Simulation summary

Q: What does LAK give for Sc3RhGaAl2Sn2 in No. 38?
A: The density of states within about 0.4 eV of the Fermi level is 0.340 states/eV per atom.

Task: estimate the PBEsol result for the neutral copper vacancy (VCu) (next to 9 Al and 3 Mo) in NbMoCu2Al8 in No. 149 (36-atom host supercell).
Answer: density of states within about 0.4 eV of the Fermi level 0.617 states/eV per atom

Q: What does PBEsol give for silicon substituting for indium (SiIn) in Y6In2O in No. 225 (1 out of 8)?
A: The density of states within about 0.4 eV of the Fermi level is 0.890 states/eV per atom.

Task: estimate the GAM result for a neutral nickel-on-zirconium antisite defect (NiZr) in Zr4NiGa in No. 97 (24-atom host supercell).
Answer: density of states within about 0.4 eV of the Fermi level 1.143 states/eV per atom

Task: estimate the PBEsol result for CaFeGe2O6 in C2/c.
Answer: density of states within about 0.4 eV of the Fermi level 0.228 states/eV per atom, spin polarisation near the Fermi level -95.41 % and largest spin moment on one atom 3.578 μB
Experiment gives it an ordered moment of 4.4 μB (for Fe, 4 K, neutron powder diffraction).

Task: estimate the PBEsol result for a neutral cobalt-on-hafnium antisite defect (CoHf) in HfMnIr2Co2Al2 in No. 115 (32-atom host supercell).
Answer: density of states within about 0.4 eV of the Fermi level 0.458 states/eV per atom, spin polarisation near the Fermi level 23.50 %, net spin moment of the cell 22.3 μB and largest spin moment on one atom 3.116 μB

Q: What does PBEsol give for Ge4C in P-1?
A: The density of states within about 0.4 eV of the Fermi level is 0.086 states/eV per atom.

Task: estimate the BLYP result for Au substituting for Ni (14-fold site) in Ni2Ge in P63/mmc (1 in 24).
Answer: density of states within about 0.4 eV of the Fermi level 0.554 states/eV per atom

Task: estimate the r²SCAN result for the neutral rhodium vacancy (VRh) (4-fold site) in CaRh2Ge2 in No. 129 (30-atom host supercell).
Answer: density of states within about 0.4 eV of the Fermi level 0.447 states/eV per atom

Task: estimate the optB88-vdW result for a neutral Sn-on-Hf antisite (site 1 of 2) in Hf2TaSnS8 in P3m1 (48-atom cell) (remark: doubtful: the average over energy may be far from the value at the Fermi level itself, and can even change the other way).
Answer: density of states within about 0.4 eV of the Fermi level 0.183 states/eV per atom

Task: estimate the PBEsol result for the neutral lead self-interstitial (Pb_i) in IrCoPbO6 in No. 149 (27-atom host supercell).
Answer: density of states within about 0.4 eV of the Fermi level 0.513 states/eV per atom

Task: estimate the PBEsol result for Br substituting for S (next to 1 Nb and 2 Ta) in TaNb2WS8 in Pmm2 (1 in 16).
Answer: density of states within about 0.4 eV of the Fermi level 0.442 states/eV per atom

Task: estimate the TM result for Cu substituting for Ga in Ba3Ga2Al3 in P63/mmc (1 in 8).
Answer: density of states within about 0.4 eV of the Fermi level 0.481 states/eV per atom

Q: What does SOGGA give for CaLa2SnN in P2/m?
A: The density of states within about 0.4 eV of the Fermi level is 0.483 states/eV per atom.

Q: What does LDA give for indium substituting for magnesium (InMg) in MgLaY in No. 107 (1 out of 9)?
A: The density of states within about 0.4 eV of the Fermi level is 1.275 states/eV per atom.

Task: estimate the HSE06 result for neutral nitrogen in an interstitial position (N_i) in Ba2S in No. 129 (24-atom host supercell).
Answer: density of states within about 0.4 eV of the Fermi level 0.587 states/eV per atom

Task: estimate the HSE06 result for gold substituting for nickel (AuNi) (next to 4 Mo and 8 Pt) in MoPt4Ni3 in No. 12 (1 out of 12).
Answer: density of states within about 0.4 eV of the Fermi level 0.363 states/eV per atom, spin polarisation near the Fermi level 11.85 %, net spin moment of the cell 20.71 μB and largest spin moment on one atom 1.402 μB

Task: estimate the HSE06 result for Ta substituting for Zr in Hf2ZrRhAu2Al3 in Amm2 (1 in 4).
Answer: density of states within about 0.4 eV of the Fermi level 0.363 states/eV per atom

Task: estimate the optPBE-vdW result for Al substituting for Si (site 4 of 5) in Sn5Ge2Si5 in Pm (20% Al).
Answer: density of states within about 0.4 eV of the Fermi level 0.180 states/eV per atom

Task: estimate the HSEsol result for Te substituting for Cu (site 2 of 2) in Cu3AsS4 in Pmn21 (1 in 12).
Answer: density of states within about 0.4 eV of the Fermi level 0.154 states/eV per atom

Task: estimate the HSEsol result for TaRuCo in No. 194.
Answer: density of states within about 0.4 eV of the Fermi level 0.387 states/eV per atom

Q: What does r2SCAN+SOC give for the neutral hafnium vacancy (VHf) in Hf4NbN5 in No. 87 (30-atom host supercell)?
A: The density of states within about 0.4 eV of the Fermi level is 0.256 states/eV per atom.

Task: estimate the optB88-vdW result for TiMoSe3Te in No. 156.
Answer: density of states within about 0.4 eV of the Fermi level 0.401 states/eV per atom

Q: What does v2-sregTM give for Zr5AlPb2 in No. 15?
A: The density of states within about 0.4 eV of the Fermi level is 0.951 states/eV per atom.

Task: estimate the r2SCAN+rVV10 result for vanadium substituting for molybdenum in Ta3Mo2 in No. 139 (1 out of 10).
Answer: density of states within about 0.4 eV of the Fermi level 0.903 states/eV per atom

Q: What does BEEF-vdW give for BaCaCoN2 in No. 12?
A: The density of states within about 0.4 eV of the Fermi level is 0.580 states/eV per atom, the spin polarisation near the Fermi level is -49.53 % and the largest spin moment on one atom is 0.839 μB.

Task: estimate the LDA result for Pb2HgSnTe4 in No. 10.
Answer: density of states within about 0.4 eV of the Fermi level 0.346 states/eV per atom

Q: What does r²SCAN give for CaPdGa11 in No. 2?
A: The density of states within about 0.4 eV of the Fermi level is 0.334 states/eV per atom.

Q: What does HSE06 give for Pt4AuSn in P21/m?
A: The density of states within about 0.4 eV of the Fermi level is 0.367 states/eV per atom.

Q: What does HSE06 give for Al substituting for Fe in FeGe2 in I4/mcm (1 in 8)?
A: The density of states within about 0.4 eV of the Fermi level is 0.295 states/eV per atom, the spin polarisation near the Fermi level is 13.17 %, the net spin moment of the cell is 14.98 μB and the largest spin moment on one atom is 2.986 μB.

Task: estimate the r2SCAN+D3(BJ)-ATM result for rubidium substituting for strontium (RbSr) in orthorhombic SrCuO2 (1 out of 8).
Answer: density of states within about 0.4 eV of the Fermi level 0.163 states/eV per atom

Q: What does r²SCAN give for Ti3Nb3Pt2 in No. 155?
A: The density of states within about 0.4 eV of the Fermi level is 0.683 states/eV per atom.